First-principles data

When SnSSe (R3m) is calculated with LDA, the density of states within about 0.2 eV of the Fermi energy is 0.333 states/eV per atom and the average vF is 5.863 10⁵ m/s. We ran LDA on Sr2ScTaO6 (Pmm2) (remark: doubtful) and found that its CBM effective mass is 0.40 m₀. When NiSi (No. 59) (under an applied pressure of 12 GPa) is calculated with PBE, the unit-cell parameter a is 2.905 Å, the b lattice parameter is 3.250 Å, the c-axis lattice parameter is 4.655 Å, the crystal density is 6.557 g/cm^3, the mean nearest-neighbor separation is 2.327 Å and the shortest Ni–neighbor distance in the first coordination shell is 2.327 Å. As measured, NiSi (Pmmn) has a = 3.027 Å (powder XRD, on the paper's own axes). As measured, NiSi (Pnma) at ambient pressure has a density of 5.99 g/cm³. When BaTaO3 (No. 221) ((111) in-plane biaxial strain of -1%) is calculated with r2SCAN, the calculated band-gap energy is 0.0 eV. We ran optB88-vdW on an ultrathin sheet of ordered Sn0.375Ge0.625S0.375Se0.625 and found that its CBM effective mass is 0.38 m₀. When an ultrathin sheet of NbMo2S3Se3 (+1% in-plane biaxial strain) is calculated with CHGNet 0.3.0 (machine-learned potential), the strain-induced change in total energy is 2.308 meV atom⁻¹ and the average in-plane stress (tensile positive) is 1.096 N/m. We ran LDA on WC-type MoN (P-6m2) (+2.4% biaxial strain in the (0001) plane, other dimensions held) and found that its calculated band-gap energy is 0.0 eV. Experiment gives unstrained MoN (P63mc) a band gap of 0 eV (a metal, no gap). We ran PBE on GdCo3B2 (No. 191) (under uniaxial strain of +3% in the [0001] direction) and found that its density of states within about 0.2 eV of the Fermi energy is 0.619 states/eV per atom, its spin polarisation near the Fermi level is 11.65 % and its largest atomic spin magnetic moment is 7.147 Bohr magnetons. We ran PBE on Pt2Si (I4/mmm) (+2.4% biaxial strain in the (110) plane) and found that its εzz (z normal to the (110) plane) is -1.246 %. When a sheet of NiO is calculated with revPBE, the density of states within about 0.4 eV of the Fermi energy is 0.900 states/eV per atom, the spin polarisation near the Fermi level is -57.99 % and the largest atomic spin magnetic moment is 1.015 Bohr magnetons. When GeSi3C3Sn (No. 156) (under an applied pressure of 4.5 GPa) is calculated with GFN1-xTB (tight binding), the density of states within about 0.2 eV of the Fermi energy is 0.407 states/eV per atom. When an ultrathin sheet of ZrPtSe2Te2 (+1.5% in-plane biaxial strain) is calculated with PBEsol (remark: doubtful), the VBM depth below vacuum is 4.9 eV.